formula & symmetry & case & theory & remark & result & experiment \\
\hline
NiAs$_{2}$O$_{6}$ & P-31m & - & GGA-PBE & doubtful: it includes the strain energy of another functional's geometry & formation energy -1.0 eV/atom & - \\
LuOCl & P4/nmm & - & GGA-PBE & - & calculated band gap 4.4 eV & - \\
Ta$_{2}$NbCN$_{2}$ & P-6m2 & - & GGA-PBEsol & - & density of states within about 0.2 eV of the Fermi level 0.398 states/eV per atom; Drude plasma energy (mean over directions) 3.970 eV; Drude plasma energy (in the basal plane) 4.617 eV; Drude plasma energy (along c) 2.159 eV; resistivity times mean free path, ρλ (mean over directions) 13.70 10⁻¹⁶ Ω m²; resistivity times mean free path, ρλ (in the basal plane) 10.48 10⁻¹⁶ Ω m² & - \\
NbSiC$_{2}$ & P3m1 & - & PET-OMat-S (machine-learned potential) & without LO-TO splitting & highest zone-center phonon 772 cm-1 & - \\
Bi$_{2}$Se$_{3}$ & Pnma & -0.8% biaxial strain parallel to (010) & PBE+D3(BJ) & - & volume 27 Å³/atom & unstrained Bi2Se3 (Pnma): volume 28.11 Å³/atom (diffraction) \\
InLi$_{2}$Sb & P4/mmm & +0.8% biaxial strain parallel to (001) & PBE+D3(BJ) & - & density of states within about 0.2 eV of the Fermi level 0.283 states/eV per atom; mean Fermi velocity 10.07 10⁵ m/s & - \\
rock-salt SnP & Fm-3m & uniaxial strain ∥ [001]: -3% & GGA-PBEsol & - & density of states within about 0.2 eV of the Fermi level 0.321 states/eV per atom; uniaxial stress, positive in tension -6.273 GPa & - \\
Mo3WSe8 & Imm2 & - & GFN1-xTB (tight binding) & doubtful: it relaxed to a cell whose proportions differ from the given one's by over 8% & volume 20 Å³/atom & - \\
TiNbAlC & P-3m1 & +2.4% uniaxial strain along [1-100], other dimensions held & GGA-PBE & - & calculated band gap 0.0 eV & - \\
NbZrHf$_{2}$O$_{8}$ & Amm2 & - & LDA (VWN) & doubtful & density of states within about 0.4 eV of the Fermi level 0.305 states/eV per atom & - \\
GaInSb$_{2}$ & C222 & under +1.5% shear between [010] and [100] & GGA-PBEsol & - & calculated band gap 0.0 eV & unstrained Ga0.5In0.5Sb (alloy, F-43m): band gap 0.34 eV \\
B2 MnNi & Pm-3m & - & LDA & - & density of states at the Fermi level 0.879 states/eV per atom; mean Fermi velocity 3.354 10⁵ m/s; spin polarisation near the Fermi level -58.06 %; largest spin moment on one atom 3.185 μB & - \\